At the r²SCAN level, the (11-20) surface of KO3Br in R3m (8.9 Å film) shows an electron affinity of 2.10 eV.
At the GGA-PBEsol level, a (100) slab of YSc2In3N6 (yttrium scandium indium nitride) in C2/m (thickness t = 7.0 Å) shows a computed band gap of 1.24 eV.
At the r²SCAN level, TiNbSi4 (titanium niobium silicide) in Amm2 shows a lattice constant a of 3.584 Å, a lattice constant b of 3.534 Å and a lattice constant c of 13.75 Å.
At the GGA-PBE level, the marcasite FeTe2(010) surface (thickness t = 15.4 Å) shows a density of states within about 0.2 eV of the Fermi level of 0.604 states/eV per atom, a spin polarisation near the Fermi level of -51.79 % and a largest spin moment on one atom of 1.743 μB.
At the DFT-LDA level, Mg3Zn4O7 in Cm shows a computed widest gap near the Fermi level of 1.799 eV and a computed gap between filled and empty levels of 1.799 eV.
According to DFT-LDA, a neutral P vacancy (next to 1 Al and 3 Ga) in Ga3Al3P2As4 in P3m1 (pure-element reservoirs, 36-atom supercell) (remark: doubtful: it includes the strain energy of another functional's geometry) has a formation energy of 3.72 eV.
According to GGA-PBEsol, NaCrS2 in P-3m1 has a computed band gap of 0.90 eV.
At the PW91 level, a neutral Ti vacancy in rutile TiO2 (24-atom supercell, O-rich conditions) shows a formation energy of 4.99 eV.
According to PET-MAD-S 1.6 (machine-learned potential), the Rh(001) surface in Fm-3m (thickness t = 11.5 Å) has a surface energy of 2.61 J/m².
At the r²SCAN level, WMo in Cmmm shows a density of states within about 0.2 eV of the Fermi level of 0.483 states/eV per atom and a mean Fermi velocity of 8.201 10⁵ m/s.
At the WC level, ordered CsYHgSe0.5S2.5 in Amm2 (remark: doubtful: it includes the strain energy of another functional's geometry) shows an energy of mixing from CsYHgSe3 and CsYHgS3 in the Cmcm structure of 4.111 meV/atom.
According to GGA-PBE, bcc W has a Poisson's ratio (Hill average) of 0.290, a longitudinal speed of sound in a polycrystal of 5.150 km/s, a transverse speed of sound in a polycrystal of 2.801 km/s and an elastic Debye temperature of 368.2 K. When it is measured, the Poisson's ratio is 0.29 (soft), the longitudinal speed of sound is 5.2 km/s (isotropic material), the transverse speed of sound is 2.86 km/s (298 K) and the Debye temperature is 405 K (calorimetric, from specific heat at very low temperatures).
At the r²SCAN level, a (0001) film of Ni (about 10 Å thick, with Co for the outermost Ni) shows a magnetic moment of 1.16 μB per atom.
According to MACE-MPA-0 (machine-learned potential), CoNiSi4 in P4/nmm has a volume of 13.2 Å³ per atom.
At the GGA-PBEsol level, the CuPt-ordered InAs0.5Sb0.5(11-20) surface (thickness t = 4.5 Å) shows an ionization energy of 4.96 eV.
At the DFT-LDA level, a (100) slab of Na3BiO4 (sodium bismuth oxide) in I-42m (thickness t = 10.5 Å) shows an electron affinity of 4.98 eV.
According to PBE+D3(BJ), beta-InSe in P63/mmc has a formation energy of -0.48 eV per atom. Experiment gives InSe (R3m) a formation enthalpy of -118 kJ/mol (at 298 K).
According to GGA-PBE, the (100) surface of CdBiS2Br in C2/m (13.2 Å film) has a mean distance to the nearest neighbour of 2.609 Å, a distance between the film's outermost nuclei of 11.52 Å and a shortest distance between two atoms of 2.471 Å.
At the GGA-PBEsol level, ScGaIn2O6 (scandium gallium indium oxide) in R3 shows a density of 6.330 g/cm³, a mean distance to the nearest neighbour of 2.024 Å, a lattice constant a of 5.320 Å, a lattice constant c of 14.14 Å, a mean distance from Sc to its 6 nearest neighbours of 2.117 Å and a mean distance from Ga to its 6 nearest neighbours of 2.021 Å.
According to r²SCAN, an isolated sheet of ordered Sc2Se0.5TeS1.5 (remark: doubtful) has an ionization energy of 4.88 eV.
At the PBE+D3(BJ) level, 3R-WS2 shows an electron effective mass of 0.53 electron masses.
According to GGA-PBEsol, BeNi in Pm-3m has a formation energy of -0.49 eV per atom.
At the HSEsol level, N substituting for O in ordered Mg0.25Zn0.75O in I222 (biaxial ε_∥ = -1.5% on (100), doping level 1/16) shows a computed gap between filled and empty levels of 1.428 eV, a net spin moment of the cell of 1 μB and a largest spin moment on one atom of 0.575 μB.
According to GGA-PBEsol, a neutral Si vacancy (site 1 of 3) in Ru2Co3Si5 (ruthenium cobalt silicide) in P4/mmm (pure-element reservoirs, 40-atom supercell) has a formation energy of 0.91 eV.